Computed values

GaN₄Zn₃ [P4̄3m] was studied in PET-OMAD-S (machine-learned potential), where its mean atomic volume equals 12 A^3/atom.
Within GFN1-xTB (tight binding), Si₅Sn [I4̄m2] (at a pressure of 1.5 GPa) is found to have a mean atomic volume of 23 A^3/atom.
Experimentally, HI (C2/c) at ambient pressure has a volume of 28.91 Å³/atom (diffraction). HI [Cmc2₁] (at a pressure of 1 GPa) was studied in r²SCAN+D4, where its mean atomic volume equals 26 A^3/atom.
Within r2SCAN meta-GGA, Ta2NbV3 [R-3m] is found to have a mean atomic volume of 16 A^3/atom.
HfIn₆Sc₄Ti [I4/mmm] was studied in DFT (PBEsol), where its mean atomic volume equals 21 A^3/atom.
C₂Ge₃Si₅ [R3m] was studied in HSE06 hybrid DFT, where its mean atomic volume equals 17 A^3/atom.
2H-AlP (at a pressure of 6 GPa) was studied in AM05, where its mean atomic volume equals 19 A^3/atom.
Within optB88-vdW, AuCuSn [I4/mmm] (uniaxial strain ε = +3% along [110]) is found to have a mean atomic volume of 19 A^3/atom.
Co₂MoTa [Cmmm] was studied in DFT (PBEsol), where its mean atomic volume equals 13 A^3/atom.
SrPdCu4 [F-43m] was studied in DFT (PBEsol), where its mean atomic volume equals 15 A^3/atom.
Ag₂Ca₃Zn [P2/m] was studied in r²SCAN+D3(BJ), where its mean atomic volume equals 24 A^3/atom.
IrPdSc₂ [P4/mmm] was studied in HISS, where its mean atomic volume equals 17 A^3/atom.